Relaxed structures from a DFT study of interstitial Ta in HfO2 (P21/c)

They can include metastable forms and reference structures, such as a clean host or a free molecule. Learned potentials proposed many of the starting structures, and made any amorphous part.

A periodic cell (Hf24O48Ta, charge +5), relaxed in DD-RSH-CAM with forces of up to 0.25 eV/Å left:
73
Lattice="5.9776 -5.1817 -5.2301 5.9776 5.1817 -5.2301 3.3847 0 10.4407" pbc="T T T"
O 8.495 0.892 -7.124
Hf 10.11 -0.273 -6.802
O 9.037 -1.75 -6.032
O 10.707 1.159 -5.269
O 11.424 -1.248 -5.208
O 6.153 3.808 -5.179
O 6.427 -1.532 -4.727
O 7.988 1.734 -4.489
O 8.105 -3.465 -4.391
Hf 10.06 -2.415 -4.324
Hf 9.623 2.82 -4.067
Hf 6.773 0.377 -3.779
Hf 11.987 0.149 -3.635
O 8.593 -0.983 -3.464
Ta 7.436 -2.38 -2.956
O 5.485 -3.69 -2.802
O 5.292 1.357 -2.784
O 10.394 1.341 -2.721
O 10.881 -1.311 -2.573
O 5.749 3.886 -2.558
O 5.898 -1.307 -2.352
O 7.639 -4.062 -1.96
O 7.67 0.914 -1.944
O 2.487 0.88 -1.816
O 12.725 0.876 -1.839
Hf 14.423 -0.247 -1.577
Hf 4.135 -0.2 -1.542
Hf 9.371 -0.127 -1.533
Hf 6.526 2.397 -1.168
O 8.086 -1.801 -1.106
O 8.163 3.534 -0.852
O 3.034 -1.731 -0.798
Hf 6.135 -2.828 -0.673
O 4.924 1.243 -0.191
O 9.986 1.279 -0.16
O 10.364 -1.257 0.059
O 5.241 -1.277 0.192
O 7.178 1.734 0.711
O 12.259 1.691 0.717
O 7.176 -3.488 0.825
Hf 8.899 2.822 1.033
Hf 8.941 -2.429 1.074
Hf 0.774 0.002 1.437
Hf 6.015 0.229 1.478
Hf 11.083 0.209 1.47
O 7.714 -0.88 1.656
O 12.799 -0.889 1.771
O 2.534 -0.841 1.824
O 7.717 4.293 1.793
O 9.567 -3.846 2.447
O 9.544 1.334 2.426
O 4.434 1.371 2.43
O 4.87 -1.298 2.719
O 9.993 -1.335 2.744
O 10.035 3.849 2.674
O 6.713 0.887 3.313
Hf 8.386 -0.152 3.531
Hf 3.374 -0.175 3.679
Hf 10.68 2.37 4.038
Hf 5.566 -2.779 4.079
Hf 10.653 -2.823 4.065
Hf 5.535 2.384 4.087
O 7.39 -1.721 4.374
O 7.228 3.458 4.385
O 9.107 1.135 5.022
O 9.189 -4.011 5.058
O 3.963 1.274 5.071
O 4.502 -1.244 5.297
O 6.266 1.684 5.948
Hf 7.895 -2.413 6.231
Hf 7.92 2.777 6.236
Hf 5.122 0.185 6.71
O 6.902 -0.87 7.035

A periodic cell (Hf24O48Ta, charge +4, net moment 1 μB), relaxed in DD-RSH-CAM:
73
Lattice="5.9776 -5.1817 -5.2301 5.9776 5.1817 -5.2301 3.3847 0 10.4407" pbc="T T T"
O 8.494 0.897 -7.125
Hf 10.124 -0.251 -6.793
Hf 7.277 -2.828 -6.362
O 9.034 -1.735 -6.033
O 10.72 1.159 -5.275
O 11.413 -1.254 -5.198
O 6.156 3.812 -5.171
O 6.431 -1.526 -4.75
O 8.005 1.726 -4.497
O 8.12 -3.52 -4.412
Hf 10.025 -2.406 -4.31
Hf 9.664 2.8 -4.095
Hf 6.785 0.373 -3.767
Hf 11.985 0.163 -3.651
O 8.598 -0.953 -3.442
Ta 7.388 -2.397 -2.96
O 5.469 -3.687 -2.781
O 5.293 1.38 -2.783
O 10.399 1.336 -2.718
O 10.883 -1.316 -2.568
O 5.75 3.9 -2.551
O 5.845 -1.244 -2.4
O 7.65 -4.146 -1.953
O 7.664 0.921 -1.931
O 2.489 0.889 -1.834
O 12.721 0.874 -1.834
Hf 14.42 -0.243 -1.573
Hf 4.145 -0.202 -1.543
Hf 9.358 -0.145 -1.536
Hf 6.511 2.402 -1.163
O 8.079 -1.794 -1.071
O 3.024 -1.721 -0.807
O 8.159 3.526 -0.839
Hf 6.189 -2.821 -0.744
O 4.915 1.254 -0.189
O 9.989 1.276 -0.156
O 10.369 -1.261 0.063
O 5.246 -1.268 0.17
O 7.178 1.728 0.714
O 12.266 1.694 0.722
O 7.174 -3.485 0.84
Hf 8.894 2.821 1.034
Hf 8.923 -2.429 1.068
Hf 0.812 0.022 1.442
Hf 6.006 0.222 1.467
Hf 11.085 0.209 1.473
O 7.718 -0.871 1.666
O 2.543 -0.897 1.821
O 12.8 -0.885 1.773
O 7.713 4.292 1.795
O 9.56 -3.844 2.447
O 9.545 1.335 2.429
O 4.437 1.364 2.429
O 4.887 -1.307 2.713
O 9.994 -1.336 2.748
O 10.027 3.851 2.677
O 6.714 0.888 3.313
Hf 8.388 -0.153 3.536
Hf 3.363 -0.187 3.665
Hf 10.682 2.372 4.047
Hf 5.565 -2.783 4.084
Hf 5.537 2.382 4.088
O 7.387 -1.717 4.38
O 7.232 3.458 4.386
O 9.11 1.135 5.027
O 9.179 -4.009 5.061
O 3.965 1.27 5.068
O 4.499 -1.249 5.299
O 6.27 1.686 5.947
Hf 7.904 -2.398 6.245
Hf 7.926 2.788 6.245
Hf 5.117 0.19 6.709
O 6.873 -0.872 7.029

A periodic cell (Hf24O48Ta, charge +3, net moment 2 μB), relaxed in DD-RSH-CAM with forces of up to 0.24 eV/Å left:
73
Lattice="5.9776 -5.1817 -5.2301 5.9776 5.1817 -5.2301 3.3847 0 10.4407" pbc="T T T"
O 8.563 0.966 -7.074
Hf 10.369 -0.195 -6.824
Hf 7.237 -2.997 -6.327
O 9.021 -1.809 -6.091
Ta 7.858 -0.225 -5.614
O 10.893 1.242 -5.371
O 11.299 -1.296 -5.127
O 6.179 3.839 -5.114
O 6.269 -1.415 -4.973
O 8.083 -3.571 -4.485
O 8.1 1.545 -4.527
Hf 9.766 -2.467 -4.132
Hf 9.769 2.752 -4.146
Hf 11.949 0.186 -3.727
O 8.495 -0.859 -3.621
Hf 6.65 0.195 -3.371
O 5.346 -3.871 -2.751
O 10.383 1.293 -2.746
O 5.182 1.388 -2.644
O 10.805 -1.358 -2.515
O 5.832 3.82 -2.518
O 5.692 -1.347 -2.412
O 7.62 -4.341 -1.853
O 12.685 0.872 -1.863
O 2.448 0.792 -1.838
O 7.604 0.875 -1.757
Hf 14.345 -0.23 -1.559
Hf 4.14 -0.236 -1.455
Hf 9.346 -0.194 -1.526
Hf 6.445 -2.838 -1.11
Hf 6.418 2.4 -1.019
O 8.158 -1.741 -0.894
O 2.986 -1.714 -0.755
O 8.133 3.455 -0.781
O 4.856 1.226 -0.075
O 9.983 1.228 -0.141
O 5.327 -1.298 0.136
O 10.436 -1.284 0.155
O 7.174 -3.507 0.744
O 7.17 1.692 0.812
O 12.285 1.678 0.766
Hf 8.838 -2.458 0.973
Hf 8.868 2.803 1.077
Hf 0.931 0.147 1.516
Hf 6 0.17 1.508
Hf 11.094 0.221 1.478
O 2.598 -0.973 1.83
O 7.816 -0.904 1.805
O 12.843 -0.863 1.812
O 7.662 4.281 1.809
O 9.547 -3.763 2.456
O 4.446 1.289 2.49
O 9.595 1.382 2.479
O 4.929 -1.365 2.722
O 9.97 3.921 2.694
O 10.25 -1.11 3.072
O 6.731 0.864 3.385
Hf 3.345 -0.259 3.687
Hf 8.356 -0.233 3.676
Hf 5.553 -2.811 4.125
Hf 5.542 2.352 4.121
Hf 10.616 2.534 4.087
O 7.305 -1.753 4.441
O 7.261 3.439 4.426
O 9.101 -4.023 5.093
O 9.304 1.065 5.077
O 4.006 1.227 5.082
O 4.477 -1.292 5.329
O 6.327 1.674 5.981
Hf 7.985 -2.426 6.321
Hf 7.958 2.827 6.325
Hf 5.14 0.183 6.705
O 6.844 -0.908 7.045

A periodic cell (Hf24O48Ta, charge +2, net moment 1 μB), relaxed in DD-RSH-CAM with forces of up to 0.20 eV/Å left:
73
Lattice="5.9776 -5.1817 -5.2301 5.9776 5.1817 -5.2301 3.3847 0 10.4407" pbc="T T T"
O 8.586 1.043 -7.113
Hf 10.308 -0.205 -6.828
Hf 7.257 -2.978 -6.313
Hf 7.255 2.499 -6.347
O 9.059 -1.859 -6.095
Ta 7.875 -0.206 -5.607
O 10.889 1.245 -5.372
O 11.309 -1.298 -5.116
O 6.177 3.845 -5.112
O 6.248 -1.418 -5.005
O 8.07 -3.562 -4.464
O 8.094 1.577 -4.508
Hf 9.76 -2.457 -4.137
Hf 9.768 2.761 -4.149
Hf 11.945 0.184 -3.73
O 8.496 -0.863 -3.6
Hf 6.662 0.191 -3.419
O 5.346 -3.878 -2.759
O 10.385 1.294 -2.746
O 5.169 1.389 -2.64
O 10.809 -1.354 -2.51
O 5.824 3.817 -2.52
O 5.686 -1.364 -2.424
O 12.694 0.87 -1.866
O 7.619 -4.345 -1.845
O 2.444 0.782 -1.832
O 7.593 0.872 -1.747
Hf 14.359 -0.237 -1.553
Hf 4.155 -0.232 -1.465
Hf 9.327 -0.193 -1.532
Hf 6.433 -2.846 -1.117
Hf 6.405 2.394 -1.029
O 8.155 -1.75 -0.89
O 8.13 3.451 -0.783
O 2.99 -1.685 -0.736
O 4.86 1.218 -0.067
O 9.981 1.228 -0.142
O 5.342 -1.297 0.137
O 10.431 -1.284 0.154
O 7.174 -3.509 0.746
O 12.292 1.674 0.745
O 7.168 1.695 0.817
Hf 8.839 -2.457 0.976
Hf 8.866 2.801 1.077
Hf 0.917 0.142 1.519
Hf 6.007 0.174 1.515
Hf 11.097 0.228 1.482
O 2.599 -0.965 1.838
O 7.821 -0.906 1.811
O 12.835 -0.869 1.801
O 7.667 4.284 1.807
O 9.552 -3.76 2.46
O 4.45 1.291 2.494
O 9.575 1.37 2.475
O 4.929 -1.362 2.721
O 9.97 3.907 2.692
O 10.269 -1.107 3.059
O 6.738 0.861 3.391
Hf 3.342 -0.26 3.689
Hf 8.383 -0.232 3.687
Hf 5.557 -2.816 4.121
Hf 5.544 2.351 4.123
O 7.294 -1.745 4.436
O 7.26 3.438 4.423
O 9.101 -4.027 5.093
O 9.276 1.087 5.101
O 4.003 1.226 5.085
O 4.474 -1.292 5.328
O 6.322 1.673 5.984
Hf 7.994 -2.423 6.315
Hf 7.975 2.811 6.325
Hf 5.139 0.18 6.715
O 6.835 -0.916 7.045

A periodic cell (Hf24O48Ta, charge +1), relaxed in DD-RSH-CAM with forces of up to 0.27 eV/Å left:
73
Lattice="5.9776 -5.1817 -5.2301 5.9776 5.1817 -5.2301 3.3847 0 10.4407" pbc="T T T"
O 8.461 0.909 -7.108
Hf 10.137 -0.195 -6.798
Hf 7.293 -2.784 -6.355
Hf 7.302 2.412 -6.36
O 9.008 -1.7 -6.056
O 10.836 1.193 -5.375
O 11.309 -1.278 -5.147
O 6.207 -1.231 -5.113
O 6.213 3.935 -5.147
O 8.056 -3.452 -4.478
O 8.048 1.725 -4.513
Hf 9.735 2.804 -4.161
Hf 9.723 -2.32 -4.144
Hf 6.874 0.274 -3.775
Hf 12.004 0.198 -3.734
O 8.613 -0.804 -3.465
O 5.309 -3.746 -2.78
O 5.336 1.395 -2.77
O 10.479 1.371 -2.787
O 10.961 -1.324 -2.557
O 5.736 3.93 -2.556
O 6.001 -1.138 -2.271
O 7.558 -4.382 -1.86
O 12.753 0.897 -1.875
O 7.737 1.092 -1.942
O 2.511 0.908 -1.842
Hf 9.426 -0.153 -1.598
Hf 14.444 -0.205 -1.579
Hf 4.184 -0.2 -1.541
Hf 6.421 -2.928 -1.109
Hf 6.416 2.53 -1.13
O 8.224 -1.839 -0.973
O 3.043 -1.704 -0.821
O 8.13 3.534 -0.775
Ta 6.929 -0.167 -0.511
O 10.069 1.31 -0.169
O 5.03 1.163 -0.111
O 10.474 -1.242 0.086
O 5.348 -1.371 0.177
O 7.215 -3.506 0.735
O 7.257 1.636 0.693
O 12.326 1.729 0.725
Hf 8.887 -2.365 1.03
Hf 8.912 2.807 1.043
Hf 0.905 0.222 1.474
Hf 11.107 0.24 1.465
O 7.599 -0.836 1.611
Hf 5.824 0.251 1.748
O 2.6 -0.867 1.794
O 12.798 -0.857 1.771
O 7.725 4.277 1.8
O 9.541 1.347 2.446
O 9.574 -3.818 2.452
O 4.309 1.431 2.566
O 9.959 -1.297 2.673
O 10.05 3.873 2.691
O 4.837 -1.301 2.778
O 6.748 0.941 3.43
Hf 8.467 -0.152 3.646
Hf 3.308 -0.18 3.735
Hf 5.592 -2.786 4.085
Hf 5.545 2.452 4.161
O 7.308 -1.687 4.331
O 7.28 3.505 4.413
O 9.122 1.271 5.046
O 9.133 -3.906 5.051
O 4.01 1.273 5.128
O 4.499 -1.237 5.338
O 6.32 1.74 6.008
Hf 8.01 -2.388 6.204
Hf 8.018 2.84 6.274
Hf 5.157 0.232 6.722
O 6.953 -0.857 7.013

A periodic cell (Hf24O48Ta, net moment 1 μB), relaxed in DD-RSH-CAM with forces of up to 0.33 eV/Å left:
73
Lattice="5.9776 -5.1817 -5.2301 5.9776 5.1817 -5.2301 3.3847 0 10.4407" pbc="T T T"
O 8.473 0.929 -7.058
Hf 10.174 -0.176 -6.734
Hf 7.285 -2.762 -6.301
Hf 7.304 2.394 -6.292
O 8.995 -1.673 -6.023
O 10.888 1.259 -5.335
O 6.203 -1.213 -5.199
O 11.354 -1.209 -5.122
O 6.116 3.895 -5.091
O 8.106 1.73 -4.496
O 7.919 -3.215 -4.281
Hf 9.775 -2.255 -4.152
Hf 6.945 0.241 -3.792
Hf 12.033 0.22 -3.711
Hf 6.703 -5.004 -3.616
O 8.683 -0.728 -3.452
O 5.383 1.326 -2.81
O 5.21 -3.808 -2.691
O 5.929 -1.392 -2.655
O 10.494 1.302 -2.706
O 10.903 -1.413 -2.498
O 5.696 3.825 -2.464
O 7.585 -4.416 -1.802
O 7.619 0.862 -1.835
O 12.777 0.881 -1.83
Hf 4.449 -0.239 -1.724
O 2.603 0.866 -1.675
Hf 9.34 -0.2 -1.534
Hf 14.455 -0.221 -1.52
Hf 6.499 -2.83 -1.142
Hf 6.456 2.371 -1.088
O 8.253 -1.786 -0.869
O 8.15 3.441 -0.769
O 3.062 -1.572 -0.726
O 4.836 1.327 -0.203
O 5.61 -1.344 -0.055
O 9.985 1.254 -0.118
O 10.48 -1.252 0.121
Ta 3.055 0.227 0.399
O 7.245 -3.514 0.766
O 7.141 1.693 0.775
O 12.306 1.708 0.771
Hf 3.913 -2.379 1.06
Hf 8.908 -2.376 1.064
Hf 8.86 2.767 1.087
Hf 5.901 0.129 1.438
Hf 11.12 0.227 1.517
O 7.702 -0.912 1.785
O 12.815 -0.862 1.814
O 7.74 4.278 1.847
O 2.451 -1.071 1.884
O 4.177 1.171 2.25
O 9.621 -3.862 2.497
O 9.538 1.335 2.481
O 4.925 -1.37 2.746
O 10.012 -1.33 2.705
O 10.06 3.859 2.751
O 6.641 0.875 3.349
Hf 8.413 -0.196 3.635
Hf 3.336 -0.263 3.713
Hf 5.588 -2.829 4.141
Hf 5.593 2.382 4.17
O 7.27 -1.698 4.406
O 7.253 3.467 4.442
O 9.084 -3.9 5.092
O 4.038 1.224 5.071
O 9.125 1.28 5.053
O 4.468 -1.273 5.368
O 6.308 1.693 6.054
Hf 8.068 -2.39 6.241
Hf 8.001 2.806 6.317
Hf 5.141 0.166 6.76
O 6.874 -0.9 7.01

A periodic cell (Hf24O48Ta, charge -1), relaxed in DD-RSH-CAM with forces of up to 0.43 eV/Å left:
73
Lattice="5.9776 -5.1817 -5.2301 5.9776 5.1817 -5.2301 3.3847 0 10.4407" pbc="T T T"
O 8.461 0.922 -7.043
Hf 10.179 -0.174 -6.735
Hf 7.297 -2.826 -6.261
Hf 7.313 2.419 -6.277
O 8.993 -1.671 -6.013
O 10.892 1.258 -5.33
O 6.2 -1.222 -5.197
O 11.364 -1.201 -5.12
O 6.055 3.861 -5.085
O 8.097 1.752 -4.484
O 7.905 -3.2 -4.242
Hf 9.777 -2.239 -4.157
Hf 6.943 0.241 -3.803
Hf 6.699 -5.017 -3.666
Hf 12.032 0.232 -3.706
O 8.695 -0.708 -3.457
O 5.402 1.324 -2.824
O 5.188 -3.804 -2.682
O 5.953 -1.393 -2.658
O 10.498 1.316 -2.702
O 10.906 -1.4 -2.499
O 5.677 3.809 -2.458
O 7.573 -4.424 -1.804
O 7.625 0.863 -1.835
O 12.776 0.882 -1.825
Hf 4.455 -0.239 -1.72
O 2.672 0.906 -1.723
Hf 9.34 -0.197 -1.535
Hf 14.462 -0.226 -1.511
Hf 6.495 -2.836 -1.155
Hf 6.455 2.369 -1.098
O 8.265 -1.793 -0.875
O 3.071 -1.582 -0.754
O 8.153 3.437 -0.771
O 4.855 1.331 -0.208
O 9.979 1.251 -0.117
O 5.651 -1.349 -0.048
O 10.482 -1.253 0.122
Ta 3.078 0.273 0.403
O 7.254 -3.519 0.767
O 7.146 1.695 0.776
O 12.287 1.714 0.784
Hf 3.917 -2.341 1.041
Hf 8.918 -2.384 1.066
Hf 8.857 2.767 1.089
Hf 5.907 0.122 1.437
Hf 11.112 0.223 1.528
O 7.711 -0.921 1.786
O 12.804 -0.864 1.817
O 2.437 -1.05 1.879
O 7.739 4.277 1.85
O 4.194 1.194 2.257
O 9.622 -3.884 2.509
O 9.534 1.332 2.48
O 10.014 -1.355 2.708
O 10.063 3.855 2.748
O 4.929 -1.36 2.753
O 6.655 0.872 3.347
Hf 8.429 -0.212 3.639
Hf 3.319 -0.261 3.699
Hf 5.586 -2.827 4.147
Hf 5.586 2.37 4.15
O 7.261 -1.693 4.411
O 7.229 3.465 4.436
O 9.127 1.266 5.049
O 9.01 -3.888 5.1
O 4.029 1.222 5.069
O 4.464 -1.273 5.369
O 6.297 1.681 6.03
Hf 8.07 -2.394 6.255
Hf 7.978 2.794 6.326
Hf 5.149 0.162 6.762
O 6.876 -0.899 7.004

A periodic cell (Hf24O48Ta, charge +1, net moment 2 μB), relaxed in DD-RSH-CAM with forces of up to 0.20 eV/Å left:
73
Lattice="5.9776 -5.1817 -5.2301 5.9776 5.1817 -5.2301 3.3847 0 10.4407" pbc="T T T"
O 8.46 0.922 -7.119
Hf 10.135 -0.193 -6.796
Hf 7.321 2.421 -6.359
Hf 7.291 -2.784 -6.339
O 8.974 -1.666 -6.051
O 10.835 1.234 -5.388
O 11.301 -1.245 -5.171
O 6.215 3.941 -5.153
O 6.19 -1.22 -5.103
O 8.053 1.746 -4.505
O 7.991 -3.407 -4.437
Hf 9.72 -2.344 -4.156
Hf 9.738 2.825 -4.178
Hf 12.018 0.195 -3.765
Hf 6.887 0.276 -3.755
O 8.615 -0.78 -3.468
O 5.308 -3.732 -2.781
O 5.317 1.394 -2.762
O 10.5 1.37 -2.811
O 10.986 -1.348 -2.584
O 5.723 3.917 -2.561
O 6.049 -1.105 -2.242
O 12.748 0.878 -1.877
O 7.768 1.09 -1.923
O 7.54 -4.396 -1.838
O 2.509 0.911 -1.836
Hf 9.501 -0.154 -1.675
Hf 14.444 -0.214 -1.579
Hf 4.234 -0.136 -1.508
Hf 6.42 -2.914 -1.121
Hf 6.351 2.468 -1.124
O 8.271 -1.898 -0.944
O 3.063 -1.676 -0.819
O 8.098 3.499 -0.778
Ta 7.151 -0.212 -0.434
O 10.065 1.299 -0.184
O 4.726 1.325 -0.037
O 10.488 -1.258 0.078
O 5.364 -1.287 0.163
O 7.206 -3.485 0.748
O 7.173 1.604 0.674
O 12.32 1.728 0.717
Hf 8.927 -2.418 1.048
Hf 8.904 2.804 1.026
Hf 0.89 0.224 1.481
Hf 11.106 0.235 1.457
O 7.654 -0.825 1.597
Hf 5.791 0.256 1.707
O 2.602 -0.851 1.795
O 12.797 -0.855 1.766
O 7.73 4.268 1.787
O 9.527 1.339 2.426
O 9.577 -3.844 2.462
O 4.307 1.415 2.591
O 9.967 -1.31 2.679
O 10.05 3.859 2.682
O 4.845 -1.308 2.764
O 6.74 0.915 3.404
Hf 8.474 -0.148 3.646
Hf 3.289 -0.209 3.738
Hf 5.6 -2.792 4.078
Hf 5.55 2.42 4.16
O 7.303 -1.685 4.324
O 7.282 3.488 4.403
O 9.113 -3.912 5.048
O 9.135 1.28 5.043
O 4.019 1.24 5.146
O 4.484 -1.261 5.336
O 6.331 1.721 6.002
Hf 8.003 -2.383 6.202
Hf 8.018 2.844 6.264
Hf 5.179 0.208 6.74
O 6.969 -0.858 7.039

A periodic cell (Hf24O48Ta, charge +4, net moment 1 μB), relaxed in HSE06 with forces of up to 0.53 eV/Å left:
73
Lattice="5.9776 -5.1817 -5.2301 5.9776 5.1817 -5.2301 3.3847 0 10.4407" pbc="T T T"
O 8.556 0.936 -7.03
Hf 10.46 -0.189 -6.923
O 9.038 -1.648 -6.066
Ta 7.835 -0.193 -5.572
O 10.834 1.223 -5.408
O 11.325 -1.275 -5.181
O 6.191 3.883 -5.168
O 6.28 -1.341 -5.017
O 8.073 1.562 -4.553
O 8.087 -3.496 -4.526
Hf 9.778 2.78 -4.177
Hf 9.794 -2.442 -4.146
Hf 11.943 0.21 -3.753
O 8.518 -0.792 -3.682
Hf 6.612 0.235 -3.348
O 5.341 -3.844 -2.801
O 10.364 1.322 -2.77
O 5.161 1.438 -2.654
O 10.813 -1.331 -2.55
O 5.878 3.838 -2.582
O 5.684 -1.333 -2.445
O 7.601 -4.333 -1.881
O 2.453 0.857 -1.865
O 12.672 0.891 -1.88
O 7.601 0.881 -1.755
Hf 14.342 -0.196 -1.599
Hf 4.126 -0.21 -1.479
Hf 9.356 -0.165 -1.542
Hf 6.436 -2.818 -1.142
O 8.16 -1.736 -0.96
Hf 6.437 2.42 -1.034
O 2.987 -1.706 -0.806
O 8.155 3.462 -0.833
O 9.979 1.251 -0.157
O 4.844 1.252 -0.095
O 5.33 -1.283 0.096
O 10.437 -1.257 0.13
O 7.136 -3.463 0.72
O 7.166 1.733 0.803
O 12.275 1.713 0.775
Hf 8.822 -2.432 0.929
Hf 8.879 2.836 1.045
Hf 0.962 0.192 1.454
Hf 5.995 0.193 1.472
Hf 11.089 0.235 1.463
O 2.62 -0.925 1.765
O 7.823 -0.86 1.754
O 12.858 -0.849 1.781
O 7.674 4.328 1.758
O 9.531 -3.726 2.42
O 4.433 1.315 2.466
O 9.601 1.415 2.456
O 4.94 -1.344 2.683
O 9.983 3.959 2.652
O 10.252 -1.07 3.067
O 6.712 0.886 3.357
Hf 8.338 -0.195 3.633
Hf 3.351 -0.233 3.654
Hf 10.606 2.57 4.039
Hf 10.599 -2.961 4.063
Hf 5.544 -2.785 4.096
Hf 5.535 2.379 4.092
O 7.312 -1.734 4.401
O 7.268 3.458 4.371
O 9.1 -3.967 5.051
O 9.276 1.101 5.057
O 3.988 1.254 5.053
O 4.492 -1.259 5.29
O 6.325 1.709 5.948
Hf 7.963 -2.386 6.285
Hf 7.972 2.841 6.261
Hf 5.132 0.222 6.664
O 6.848 -0.856 7.007

A periodic cell (Hf24O48Ta, charge +3), relaxed in DD-RSH-CAM with forces of up to 0.34 eV/Å left:
73
Lattice="5.9776 -5.1817 -5.2301 5.9776 5.1817 -5.2301 3.3847 0 10.4407" pbc="T T T"
O 8.583 0.983 -7.043
Hf 10.392 -0.231 -6.899
Hf 7.248 -2.967 -6.327
O 9.063 -1.734 -6.026
Ta 7.843 -0.192 -5.53
O 10.821 1.187 -5.38
O 11.325 -1.31 -5.136
O 6.182 3.849 -5.128
O 6.261 -1.384 -5.013
O 8.081 -3.535 -4.478
O 8.075 1.569 -4.499
Hf 9.787 -2.471 -4.122
Hf 9.772 2.761 -4.144
Hf 11.941 0.172 -3.722
O 8.528 -0.815 -3.643
Hf 6.635 0.191 -3.382
O 5.344 -3.891 -2.773
O 10.377 1.292 -2.738
O 5.167 1.402 -2.629
O 10.805 -1.361 -2.512
O 5.85 3.816 -2.544
O 5.677 -1.376 -2.427
O 7.607 -4.358 -1.852
O 12.689 0.87 -1.864
O 2.46 0.825 -1.838
O 7.585 0.844 -1.721
Hf 14.354 -0.231 -1.558
Hf 4.138 -0.237 -1.459
Hf 9.333 -0.191 -1.518
Hf 6.422 -2.856 -1.12
Hf 6.427 2.386 -1.014
O 8.149 -1.77 -0.922
O 8.146 3.436 -0.793
O 2.979 -1.689 -0.736
O 4.856 1.214 -0.062
O 9.987 1.223 -0.132
O 5.336 -1.317 0.131
O 10.418 -1.286 0.167
O 7.131 -3.506 0.735
O 7.167 1.697 0.826
O 12.292 1.668 0.771
Hf 8.817 -2.474 0.951
Hf 8.871 2.804 1.077
Hf 0.948 0.151 1.492
Hf 6.006 0.162 1.51
Hf 11.094 0.218 1.499
O 2.611 -0.958 1.823
O 7.828 -0.909 1.803
O 12.838 -0.897 1.81
O 7.673 4.294 1.8
O 9.553 -3.742 2.453
O 4.448 1.282 2.498
O 9.589 1.381 2.478
O 4.932 -1.37 2.718
O 9.975 3.919 2.691
O 10.28 -1.071 3.11
O 6.73 0.86 3.38
Hf 3.345 -0.263 3.687
Hf 8.364 -0.225 3.676
Hf 5.555 -2.818 4.127
Hf 5.544 2.347 4.124
Hf 10.634 2.505 4.078
O 7.299 -1.744 4.442
O 7.259 3.439 4.414
O 9.117 -4.004 5.078
O 9.267 1.083 5.097
O 3.996 1.223 5.084
O 4.479 -1.291 5.326
O 6.33 1.663 5.968
Hf 7.98 -2.418 6.309
Hf 7.981 2.795 6.297
Hf 5.136 0.186 6.71
O 6.831 -0.912 7.052

A periodic cell (Hf24O48Ta, charge +4, net moment 1 μB), relaxed in DD-RSH-CAM:
73
Lattice="5.9776 -5.1817 -5.2301 5.9776 5.1817 -5.2301 3.3847 0 10.4407" pbc="T T T"
O 8.552 0.929 -7.024
Hf 10.458 -0.185 -6.922
O 9.03 -1.638 -6.054
Ta 7.82 -0.194 -5.572
O 10.847 1.227 -5.413
O 11.315 -1.275 -5.179
O 6.182 3.873 -5.163
O 6.276 -1.346 -5.012
O 8.083 1.554 -4.565
O 8.096 -3.513 -4.543
Hf 9.773 2.778 -4.177
Hf 9.79 -2.446 -4.148
Hf 11.947 0.209 -3.754
O 8.512 -0.797 -3.682
Hf 6.621 0.23 -3.356
O 5.348 -3.845 -2.8
O 10.375 1.32 -2.774
O 5.175 1.432 -2.656
O 5.868 3.845 -2.58
O 10.801 -1.33 -2.55
O 5.679 -1.323 -2.442
O 7.61 -4.32 -1.897
O 2.459 0.865 -1.879
O 12.68 0.904 -1.895
O 7.606 0.894 -1.772
Hf 14.336 -0.197 -1.597
Hf 4.119 -0.21 -1.477
Hf 9.355 -0.162 -1.544
Hf 6.439 -2.813 -1.144
Hf 6.44 2.427 -1.032
O 8.15 -1.72 -0.946
O 2.975 -1.693 -0.791
O 8.145 3.481 -0.817
O 9.992 1.252 -0.165
O 4.853 1.255 -0.1
O 5.319 -1.284 0.101
O 10.426 -1.255 0.136
O 7.146 -3.48 0.701
O 7.175 1.717 0.784
O 12.284 1.702 0.765
Hf 8.82 -2.438 0.924
Hf 8.875 2.833 1.045
Hf 0.965 0.189 1.455
Hf 5.997 0.192 1.472
Hf 11.094 0.237 1.467
O 2.613 -0.935 1.779
O 7.82 -0.873 1.767
O 12.852 -0.855 1.795
O 7.665 4.315 1.774
O 9.542 -3.726 2.415
O 9.611 1.417 2.449
O 4.443 1.315 2.462
O 4.931 -1.342 2.687
O 9.973 3.961 2.657
O 10.248 -1.064 3.079
O 6.72 0.896 3.341
Hf 8.336 -0.193 3.633
Hf 3.349 -0.23 3.652
Hf 10.607 2.569 4.041
Hf 10.602 -2.963 4.061
Hf 5.55 -2.781 4.097
Hf 5.54 2.381 4.091
O 7.305 -1.719 4.418
O 7.254 3.476 4.392
O 9.11 -3.971 5.045
O 9.286 1.096 5.048
O 4 1.256 5.048
O 4.482 -1.261 5.295
O 6.334 1.694 5.934
Hf 7.962 -2.389 6.286
Hf 7.963 2.842 6.266
Hf 5.136 0.219 6.666
O 6.841 -0.869 7.021
